formula & symmetry & case & theory & remark & result & measured \\
\hline
cubic perovskite potassium manganese fluoride & - & - & SevenNet-0 (machine-learned potential) & - & Hill-averaged shear modulus G$_{H}$ 26.55 GPa; isotropic Young's modulus in the Voigt–Reuss–Hill (VRH) scheme 68.54 GPa; Poisson's ratio ν$_{H}$ in the Hill approximation 0.291; isotropic aggregate V$_{P}$ 5.274 km/s; transverse elastic wave velocity in the polycrystal 2.864 km/s; Debye temperature from elastic wave velocities 381.6 K & shear modulus = 32.5 GPa (VRH average of elastic constants of Aleksandrov et al.), Poisson's ratio = 0.294 (perovskite, single crystal, 298 K, Hill average of single-crystal constants, ultrasonic pulse), longitudinal speed of sound = 5.581 km/s (perovskite, single crystal, 298 K, Hill average of single-crystal constants, ultrasonic pulse), transverse speed of sound = 3.08 km/s (perovskite structure, polycrystal), Debye temperature = 408.7 K (perovskite, single crystal, 298 K, from elastic constants, from Hill average velocities, ultrasonic pulse) \\
intermetallic TiCoNi$_{2}$Al$_{2}$ & Amm2, no. 38 & - & WC & - & near-Fermi-level density of states (DOS, window half-width ≈ 0.2 eV) 0.628 states/eV per atom & - \\
zinc-blende SiGe & F-43m & -1.6% biaxial strain in the (001) plane & DFT (PBEsol) & - & E(ε) − E(0) 5.468 meV per atom; mean in-plane stress (negative in compression) -2.557 GPa & - \\
intermetallic PdCo$_{2}$Ni & P4/mmm, no. 123 & - & DFT (PBEsol) & - & E$_{form}$ 0.08 eV per atom & - \\
Zr$_{3}$Ge$_{3}$N$_{8}$ & R-3m, no. 166 & - & DFT (PBEsol) & without LO-TO splitting & highest Γ-point phonon frequency 826 1/cm & - \\
SnBiVTe$_{4}$ (tin bismuth vanadium telluride) & R3m, no. 160 & - & DFT (PBEsol) & - & net magnetization 0.30 μ_B/atom & - \\
Hg$_{3}$STe$_{2}$ & P3m1, no. 156 & - & Stillinger-Weber (force field) & - & average volume per atom 30.5 Å³/atom & - \\
Ga$_{5}$ScN$_{6}$ (gallium scandium nitride) & R3, no. 146 & in the Ga$_{5}$AlN$_{6}$ lattice & mBJ & - & directionally averaged hole effective mass (harmonic mean) 0.827 m_0 & - \\
MoS$_{2}$ (molybdenum disulphide) & - & 2D form & PET-OMat-S (machine-learned potential) & - & frequency of the lowest Γ-point optical mode (negative values denote imaginary frequencies) 276.2 1/cm & - \\
cubic perovskite cesium lead fluoride & - & under biaxial strain of +0.75% in the (001) plane & mBJ & - & computed VBM–CBM gap 3.97 eV & - \\
Ba$_{10}$N$_{5}$ClBr$_{4}$ & R-3m, no. 166 & +2.25% [11-20] uniaxial strain, lateral dimensions fixed & PET-OMAD-S (machine-learned potential) & - & E(ε) − E(0) 2.610 meV per atom; axial stress under uniaxial loading (tensile positive) 1.302 GPa & - \\
In$_{4}$Al$_{2}$As$_{5}$Sb & Cm, no. 8 & - & PET-OMAD-S (machine-learned potential) & - & Debye temperature from elastic wave velocities 250.2 K & - \\